DFT results

rVV10 predicts that C4Cl4S3 (P-1) (at 2 GPa) has a hole mass (harmonic mean over directions) of 3.214 m_e.
LDA predicts that indium monosulfide (Pnnm, No. 58) (strained +2.25% in shear between [010] and [100]) (remark: doubtful: it relaxed to a cell whose proportions differ from the given one's by over 8%) has an energy relative to the unstrained cell of 1.270 meV/atom and a shear stress of 0.820 GPa.
HSE06 predicts that Co6PtGe4 (P3m1, No. 156) (remark: doubtful) has a volume of 13.5 Å³ per atom.
TASK predicts that SnPbMg2Se2Te2 (P3m1, No. 156) has a mean electron mass of 0.49 electron masses.
r2SCAN-L predicts that CsRbCu2H4 (F-43m, No. 216) has a mean electron mass of 0.25 electron masses.
LAK gives RuNiAu5Al (Pmm2, No. 25) a reflectance at 589 nm of 60.91 %, a refractive index at 589 nm of 3.084, an extinction coefficient at 589 nm of 3.857, a refractive index at 193 nm of 1.477 and an extinction coefficient at 193 nm of 1.750.
PET-OMat-S (machine-learned potential) gives Nb3Cr5 (Im-3m, No. 229) a volume of 14.2 Å³ per atom.
r2SCAN predicts that Sc2Ni4AlSi3 (P-4m2) (+2.25% shear strain between [110] and [001]) has a density of states within about 0.2 eV of the Fermi level of 0.542 states/eV per atom, an energy relative to the unstrained cell of 1.592 meV/atom and a shear stress of 1.601 GPa.
rVV10 predicts that V2SnPt2S10 (Cm, No. 8) (lattice fixed to that of V2SnPt2Se10) has a density of states within about 0.4 eV of the Fermi level of 0.470 states/eV per atom, a spin polarisation near the Fermi level of 58.98 % and a largest spin moment on one atom of 1.243 μB.
TM gives Ta7Mo (I4/mmm, No. 139) (biaxially strained by +1.5% in the (001) plane) a volume of 17.8 Å³ per atom.
HSE06 predicts that CoPt7 (Fm-3m, No. 225) (remark: doubtful) has a lowest optical phonon at the zone centre (negative if imaginary) of 80.61 cm⁻¹.
r2SCAN+D3(BJ) predicts that HfPtVS6 (P312, No. 149) has a density of 5.728 g/cm³, a mean distance to the nearest neighbour of 2.401 Å, a lattice constant a of 5.953 Å, a lattice constant c of 5.828 Å and a mean distance from the Pt site to its 6 nearest neighbours of 2.406 Å.
PBEsol predicts that rhodium monoarsenide (P6_3/mmc, No. 194) has a volume of 15.9 Å³ per atom. When RhAs (Pnma) is measured, the volume is 15.09 Å³/atom (diffraction).
r2SCAN predicts that Hf2TlC (P6_3/mmc, No. 194) (+1.5% strain applied along the [0001] axis) has a volume of 17.8 Å³ per atom.
r2SCAN predicts that Ca4ZnCu5Ga2 (Amm2, No. 38) has an energy of formation of -0.26 eV per atom.
SCAN+rVV10 gives Pd3Ge (Fm-3m, No. 225) an energy of formation of -0.34 eV per atom.